With PET-MAD-S 1.6+D3(BJ) (machine-learned potential), we obtain for Al1 In1 S3 (R32) a cell volume per atom of 19.4 Å³/atom.
Calculations on HfTiN2Br2 (P21/m) with optB88-vdW yield a cell volume per atom of 19.9 Å³/atom.
Calculations on Cd3ZnTe2S2 (Cmm2) with r²SCAN yield a cell volume per atom of 28.2 Å³/atom.
With optB88-vdW, we obtain for TiO2 (P42/nmc) a cell volume per atom of 10.0 Å³/atom. Experiment gives TiO2 (P42/mnm) a volume of 10.38 Å³/atom (diffraction).